Computed values

WRu2Ni (P4/mmm, no. 123), +2% uniaxial strain along [001] | MACE-MPA-0 (machine-learned potential) | lowest optical phonon at the zone centre (negative if imaginary) 109.7 cm⁻¹
SiSe2 (Ibam), at 6 GPa | SevenNet-l3i5+D3(BJ) (machine-learned potential) (remark: doubtful: it relaxed to a cell whose proportions differ from the given one's by over 8%) | lowest optical phonon at the zone centre (negative if imaginary) 60.84 cm⁻¹
Al3N2P (Imm2), -0.8% biaxial strain in the (001) plane | DFT (PBEsol) | lowest optical phonon at the zone centre (negative if imaginary) 174.7 cm⁻¹
Ti4CoPd (Cmmm, no. 65) | HSE06 hybrid DFT | lowest optical phonon at the zone centre (negative if imaginary) 141.1 cm⁻¹
CdMgSTe (Pmm2, no. 25) | r2SCAN meta-GGA | lowest optical phonon at the zone centre (negative if imaginary) 54.72 cm⁻¹ | mean electronic relative permittivity 5.418 | long-wavelength refractive index (mean over directions) 2.328
Li2HgBr4 (I-42m), at 0.5 GPa | DFT (PBEsol) | lowest optical phonon at the zone centre (negative if imaginary) 42.99 cm⁻¹ | mean electronic relative permittivity 3.755 | long-wavelength refractive index (mean over directions) 1.938 | birefringence (extraordinary less ordinary index) -0.009
L12 AuNi3, on the lattice of AuCu3 | DFT (PBEsol) | lowest optical phonon at the zone centre (negative if imaginary) 121.3 cm⁻¹
BaAg2SnS4 (I222, no. 23), -2.4% uniaxial strain along [010] | r2SCAN meta-GGA | lowest optical phonon at the zone centre (negative if imaginary) 49.32 cm⁻¹
RbLaTl2I6 (R3, no. 146) | HSE06 hybrid DFT | lowest optical phonon at the zone centre (negative if imaginary) 22.01 cm⁻¹
AgIn3As2S2 (P-4m2), at 3 GPa | optPBE-vdW | lowest optical phonon at the zone centre (negative if imaginary) 22.14 cm⁻¹
CsO (caesium peroxide) (Cmce, no. 64), +1.5% uniaxial strain along [010] | DFT (PBEsol) | lowest optical phonon at the zone centre (negative if imaginary) 35.08 cm⁻¹ | mean electronic relative permittivity 3.377 | long-wavelength refractive index (mean over directions) 1.838
Cd4SnSe5 (I4/mmm, no. 139), +2% uniaxial strain along [110] | PET-MAD-S 1.6 (machine-learned potential) | lowest optical phonon at the zone centre (negative if imaginary) 27.59 cm⁻¹
SnGe4 (R3m, no. 160), +1.6% uniaxial strain along [0001] | PET-OMat-S (machine-learned potential) | lowest optical phonon at the zone centre (negative if imaginary) 35.44 cm⁻¹
Sr2IrRuFe2Ge4 (C222, no. 21) | r2SCAN meta-GGA (remark: doubtful) | lowest optical phonon at the zone centre (negative if imaginary) 31.03 cm⁻¹
Cd5HgTe6 (P31m, no. 157) | PET-OMat-S (machine-learned potential) | lowest optical phonon at the zone centre (negative if imaginary) 25.79 cm⁻¹ | mean lattice thermal conductivity at 300 K 1.767 W/(m K) | lattice thermal conductivity across the c axis at 300 K 1.699 W/(m K) | lattice thermal conductivity along the c axis at 300 K 1.903 W/(m K) | mean lattice thermal conductivity at 300 K with a single isotope of each element 1.775 W/(m K)
BaMgAu2Al2 (P-3m1, no. 164) | HSE06 hybrid DFT | lowest optical phonon at the zone centre (negative if imaginary) 58.90 cm⁻¹
delafossite copper(I) aluminate (R-3m, no. 166), -2% uniaxial strain along [0001] | DFT (PBEsol) | lowest optical phonon at the zone centre (negative if imaginary) 149.4 cm⁻¹ | mean lattice thermal conductivity at 300 K 59.85 W/(m K) | lattice thermal conductivity across the c axis at 300 K 54.20 W/(m K) | lattice thermal conductivity along the c axis at 300 K 71.17 W/(m K) | mean lattice thermal conductivity at 300 K with a single isotope of each element 60.80 W/(m K) [observed: unstrained CuAlO2 (delafossite, R-3m): thermal conductivity = 3.5 W/(m K) (298 K), thermal conductivity = 3.5 W/(m K) (298 K, bulk material)]
TiWSSe3 (P3m1, no. 156) | rVV10 | lowest optical phonon at the zone centre (negative if imaginary) 27.81 cm⁻¹
L12 Ni3Ge (Pm-3m) | DFT (PBEsol) | lowest optical phonon at the zone centre (negative if imaginary) 171.5 cm⁻¹
CsRb2KF4 (Imm2, no. 44), on the lattice of CsRb2AgF4 | r2SCAN meta-GGA | lowest optical phonon at the zone centre (negative if imaginary) -71.64 cm⁻¹ | mean electronic relative permittivity 2.134 | long-wavelength refractive index (mean over directions) 1.461
α-SrSiO3 (C2/c) | r2SCAN meta-GGA | lowest optical phonon at the zone centre (negative if imaginary) 89.43 cm⁻¹ | mean electronic relative permittivity 2.635 | long-wavelength refractive index (mean over directions) 1.623 [observed: refractive index = 1.634 (at 656 nm, greatest principal value, immersion method)]
PdCu2 (C2/m, no. 12), -1.2% uniaxial strain along [100] | r2SCAN meta-GGA | lowest optical phonon at the zone centre (negative if imaginary) 106.1 cm⁻¹
Sr4O3 (P-43m, no. 215) | r2SCAN meta-GGA | lowest optical phonon at the zone centre (negative if imaginary) 106.2 cm⁻¹ | mean lattice thermal conductivity at 300 K 10.59 W/(m K) | mean lattice thermal conductivity at 300 K with a single isotope of each element 10.66 W/(m K)
Bi2OS2 (P4/nmm, no. 129), +3% biaxial strain in the (110) plane, other dimensions held | rVV10 | lowest optical phonon at the zone centre (negative if imaginary) -92.97 cm⁻¹